DFT results

compound  space group  case  lab value  functional  calculated smallest direct gap [eV]
α-bismuth oxide  P21/c  -  Bi2O3 (β, tetragonal, P-421c): band gap = 2.58 eV  evGW0@PBEsol  3.546
hexagonal LaAgO2  P63/mmc  -  -  MS2  3.093
rhombohedral MgLu2GeO6  R3  +2.4% biaxial strain in the (0001) plane  -  r²SCAN+SOC  4.510
MgHg2Zn2Te5  R3m  -  -  PBE0-1/3  2.214
Lu2BiAsO8  C2  -1.2% biaxial strain in the (001) plane  -  PBEsol  1.434
MgAg2SnTe4  I-42m  -  -  r²SCAN0  1.616
tetragonal Sr3Sc2Cu2O5Te2  I4/mmm  -  -  HSE06  2.878
CdI2-type hafnium diselenide  -  +1.8% shear strain between [1-100] and [11-20]  unstrained HfSe2 (1T, P-3m1): smallest direct gap = 2.02 eV (reflectivity)  HSEsol  2.021